DFT results

When orthorhombic Zr₃TiO₈ (zirconium titanium oxide) (#25) is calculated with DFT-r2SCAN, the calculated min. direct gap is 3.287 eV.
When monoclinic CdZn₂STe₂ (#8) is calculated with DFT (LDA), the enthalpy of formation is -0.5 eV atom⁻¹.
We ran DFT-PBEsol on tetragonal KMgP (potassium magnesium phosphide) (#129) and found that its lattice parameter along the a axis is 4.421 Å, its c-axis length is 7.527 Å, its volumetric mass density is 2.131 g cm⁻³, its average nearest-neighbor distance ⟨dNN⟩ is 2.877 Å, its shortest center-to-vertex distance in the Mg coordination polyhedron is 2.625 Å and its longest center-to-vertex distance in the Mg coordination polyhedron is 2.625 Å. Experimentally, it has a = 4.446, c = 7.544 Å.
When orthorhombic In₂BSbAs₂ (#44) is calculated with PET-OMat-S (machine-learned potential), the enthalpy of formation is 0.0 eV atom⁻¹.